First-principles data

Q: What does r²SCAN give for Sc6CoCu (I4/mmm, no. 139)?
A: The logarithmic derivative of the magnetic moment with respect to volume is 0.58 and the bulk modulus is 67.6 GPa.

Q: What does r²SCAN give for Ni2Rh3Pt4 (C2/m, no. 12)?
A: The logarithmic derivative of the magnetic moment with respect to volume is 3.08 and the bulk modulus is 240 GPa.

Task: estimate the r²SCAN result for Co2FeGe (P4/mmm, no. 123).
Answer: logarithmic derivative of the magnetic moment with respect to volume 0.43 and bulk modulus 198 GPa

Q: What does r²SCAN give for La5Mg2 (C2/m, no. 12)?
A: The logarithmic derivative of the magnetic moment with respect to volume is 2.70 and the bulk modulus is 27.5 GPa.

Q: What does r²SCAN give for Fe3Co4Ge (P4/mmm)?
A: The logarithmic derivative of the magnetic moment with respect to volume is 0.37 and the bulk modulus is 200 GPa.

Task: estimate the r²SCAN result for Ca5Sn2Bi (I4/mcm).
Answer: logarithmic derivative of the magnetic moment with respect to volume -0.33 and bulk modulus 35.0 GPa

Q: What does r²SCAN give for MnNi3Zn4 (Immm, no. 71)?
A: The logarithmic derivative of the magnetic moment with respect to volume is 0.36 and the bulk modulus is 145 GPa.

Task: estimate the r²SCAN result for Zr2Co2Ge2C (C2/m).
Answer: logarithmic derivative of the magnetic moment with respect to volume 2.08 and bulk modulus 166 GPa

Q: What does r²SCAN give for Ti4NbPt5 (P4/mmm)?
A: The logarithmic derivative of the magnetic moment with respect to volume is 0.85 and the bulk modulus is 217 GPa.

Q: What does r²SCAN give for Y3Co2Ag (P4/mmm)?
A: The logarithmic derivative of the magnetic moment with respect to volume is 1.13 and the bulk modulus is 72.9 GPa.

Task: estimate the r2SCAN+rVV10 result for Cr3Nb5Se20 (Pm, no. 6).
Answer: logarithmic derivative of the magnetic moment with respect to volume 0.24 and bulk modulus 36.3 GPa

Task: estimate the r²SCAN result for CaLaCo4Ge4 (P4/mmm, no. 123).
Answer: logarithmic derivative of the magnetic moment with respect to volume 2.98 and bulk modulus 95.1 GPa

Q: What does r2SCAN+U give for Ni5V(PO4)6 (R3, no. 146)?
A: The logarithmic derivative of the magnetic moment with respect to volume is 0.48 and the bulk modulus is 111 GPa.

Task: estimate the r²SCAN result for Ti2AuZn2 (P4/mbm).
Answer: logarithmic derivative of the magnetic moment with respect to volume 9.57 and bulk modulus 123 GPa

Task: estimate the r²SCAN result for CoTi3Se6 (R-3, no. 148).
Answer: logarithmic derivative of the magnetic moment with respect to volume 1.28 and bulk modulus 59.5 GPa

Q: What does r²SCAN give for CrPd2Pt5 (I4/mmm, no. 139)?
A: The logarithmic derivative of the magnetic moment with respect to volume is 0.76 and the bulk modulus is 229 GPa.

Q: What does r2SCAN+U give for Ag7CrF12 (R-3, no. 148)?
A: The logarithmic derivative of the magnetic moment with respect to volume is -0.26 and the bulk modulus is 47.4 GPa.

Task: estimate the r²SCAN result for CrPt6Cu (Fm-3m).
Answer: logarithmic derivative of the magnetic moment with respect to volume 0.73 and bulk modulus 238 GPa

Q: What does r²SCAN give for Sm2Mn3Cu9P7 (P-6, no. 174) (remark: 4f moments left out)?
A: The logarithmic derivative of the magnetic moment with respect to volume is 0.44 and the bulk modulus is 117 GPa.

Task: estimate the r²SCAN result for PbRhTeO6 (P-31c).
Answer: logarithmic derivative of the magnetic moment with respect to volume 1.63 and bulk modulus 82.6 GPa

Task: estimate the r2SCAN+U result for CuZnFe4O8 (R3m).
Answer: logarithmic derivative of the magnetic moment with respect to volume 0.08 and bulk modulus 188 GPa

Q: What does r²SCAN give for Ca4NiGa (C2/c, no. 15)?
A: The logarithmic derivative of the magnetic moment with respect to volume is 1.99 and the bulk modulus is 26.5 GPa.

Q: What does r²SCAN give for Co5Ga3Sn2 (Cmcm, no. 63)?
A: The logarithmic derivative of the magnetic moment with respect to volume is 2.16 and the bulk modulus is 130 GPa.

Q: What does r²SCAN give for MnHf4N5 (I4/m, no. 87)?
A: The logarithmic derivative of the magnetic moment with respect to volume is 0.29 and the bulk modulus is 258 GPa.

As measured, TiFe2 (P63/mmc) has a bulk modulus of 193 GPa (powder, energy-dispersive XRD in diamond anvil cell).
Q: What does r²SCAN give for C15 TiFe2 (Fd-3m, no. 227)?
A: The logarithmic derivative of the magnetic moment with respect to volume is 1.19 and the bulk modulus is 145 GPa.

Q: What does r²SCAN give for Mn4Zn2CN (P-3m1)?
A: The logarithmic derivative of the magnetic moment with respect to volume is 0.96 and the bulk modulus is 115 GPa.

Q: What does r²SCAN give for YFe3Si2 (P6_3/mmc, no. 194)?
A: The logarithmic derivative of the magnetic moment with respect to volume is 0.98 and the bulk modulus is 121 GPa.

Q: What does r²SCAN give for YCoRuGa2 (I-4m2, no. 119)?
A: The logarithmic derivative of the magnetic moment with respect to volume is 10.0 and the bulk modulus is 113 GPa.

Q: What does r²SCAN give for Y2MoMnSi2C (Cm, no. 8)?
A: The logarithmic derivative of the magnetic moment with respect to volume is 2.32 and the bulk modulus is 116 GPa.

Task: estimate the r²SCAN result for YMnSi2 (Cmcm).
Answer: logarithmic derivative of the magnetic moment with respect to volume 1.04 and bulk modulus 120 GPa

Task: estimate the r²SCAN result for Mn2Ni (Pnma).
Answer: logarithmic derivative of the magnetic moment with respect to volume 0.67 and bulk modulus 113 GPa

Task: estimate the r²SCAN result for La2FeIn8 (P4/mmm, no. 123).
Answer: logarithmic derivative of the magnetic moment with respect to volume 0.67 and bulk modulus 57.3 GPa